First-principles data

DFT-r2SCAN gives Sc<sub>2</sub>PS (space group #123) a volume of 18.3 Å³ per atom.
DFT-PBEsol predicts that CaGe4O9 (space group C2) (+1% biaxial strain in the (010) plane) has a volume of 12.2 Å³ per atom.
DFT-r2SCAN predicts that Cd<sub>3</sub>Mg<sub>2</sub>SSe<sub>4</sub> (space group #160) (+0.75% isotropic strain within the (0001) plane) has a volume of 27.3 Å³ per atom.
TM gives Zn<sub>2</sub>Ba<sub>2</sub>PSbF<sub>2</sub> (space group #99) a volume of 21.5 Å³ per atom.
PET-OMat-S (machine-learned potential) predicts that MgPbSSe (space group #12) has a volume of 28.7 Å³ per atom.
Experiment gives unstrained Ta2O5 (Pmmm) a volume of 12.73 Å³/atom (diffraction). SevenNet-0 (machine-learned potential) predicts that tantalum(V) oxide (space group #65) (+2.4% isotropic strain within the (100) plane) has a volume of 14.6 Å³ per atom.
MACE-MPA-0+D3(BJ) (machine-learned potential) predicts that Zn<sub>5</sub>HgCdSe<sub>7</sub> (space group #160) has a volume of 24.5 Å³ per atom.
AM05 gives PbInSb (space group #156) a volume of 30.4 Å³ per atom.
MACE-MPA-0 (machine-learned potential) predicts that Ag<sub>3</sub>ScAs<sub>2</sub>O<sub>8</sub> (space group #12) ([010] axis strained uniaxially by +3%) has a volume of 14.3 Å³ per atom.
DFT-HSE06 predicts that VTlBr<sub>6</sub> (space group #12) (remark: doubtful: it relaxed to a cell whose proportions differ from the given one's by over 8%) has a volume of 39.0 Å³ per atom.
Experimentally, LaAlGe (I41md) has a volume of 23.23 Å³/atom (diffraction). MS1 gives lanthanum aluminum germanide (space group #187) a volume of 23.2 Å³ per atom.
HSE12s predicts that Ni3Sn-type InTi<sub>3</sub> has a volume of 17.8 Å³ per atom.
DFT-PBEsol predicts that AlZnCuY (space group #160) has a volume of 18.1 Å³ per atom.
DFT-r2SCAN predicts that RbCs<sub>3</sub>C<sub>4</sub>N<sub>4</sub> (space group #42) has a volume of 30.1 Å³ per atom.
PET-MAD-S 1.6+D3(BJ) (machine-learned potential) gives ordered Ga<sub>0.875</sub>Al<sub>0.125</sub>S (space group #156) ([11-20] axis strained uniaxially by -1%) a volume of 21.3 Å³ per atom.
DFT-r2SCAN gives Lu<sub>2</sub>Ba<sub>3</sub>S<sub>6</sub> (space group #139) a volume of 29.4 Å³ per atom.